[PET-OMat-S (machine-learned potential)] WSnPt₂S₈ (C2/m, no. 12): lowest optical phonon frequency at Γ (imaginary shown as negative) = -57.44 1/cm
[LDA] CrAl₂ (Pnma, no. 62), spins alternating (010) planes: magnetization M = 0.0 Bohr magnetons per atom
[rev-vdW-DF2] Sb8Te3 (R-3m): density of electronic states g(E) within roughly 0.4 eV on either side of the Fermi level = 0.205 states/eV per atom
[PBEsol] PtAgF₆ (P3̄1c, no. 163): heat of formation = -1.3 eV/atom
[PBEsol] Li7Pt2 (P-31m): heat of formation = -0.2 eV/atom
[SevenNet-0 (machine-learned potential)] FeCo₃Zn₄ (P4/mmm, no. 123), +1.5% biaxial strain in the (001) plane: atomic volume = 12 Å3/atom
[HISS] Hf₃InP (Cmcm, no. 63), +2.4% uniaxial strain along [010]: theoretical energy band gap = 0.0 eV
[SevenNet-l3i5 (machine-learned potential)] UMo₄C₄ (I4/m, no. 87) (remark: without LO-TO splitting): highest-frequency Γ mode without LO–TO splitting = 630 1/cm
[vdW-DF2] Pb₃Sn₂HgS₆ (C2/m, no. 12): hole effective mass (harmonic mean over directions) = 0.267 m0
[r2SCAN] FeAsP (P2/m, no. 10): heat of formation = -0.2 eV/atom
[PBEsol] Heusler TiCo2Al (Fm-3m), +1% uniaxial strain along [001]: crystal density = 6.679 g cm⁻³, average distance from each atom to its closest neighbor = 2.497 Å, min. Ti–1NN distance = 2.497 Å, maximum first-shell bond length around titanium = 2.497 Å, average Poisson strain = -0.341 %
[WC] CuAl2-type iron distannide, +3% shear strain between [100] and [001]: density of electronic states g(E) within roughly 0.2 eV on either side of the Fermi level = 0.557 states/eV per atom, spin polarization around the Fermi energy = -22.70 %, maximum spin magnetic moment on a single atom = 1.695 μ_B [experiment: unstrained FeSn2 (I4/mcm): ordered moment 1.7 μB (for Fe, at 5 K)]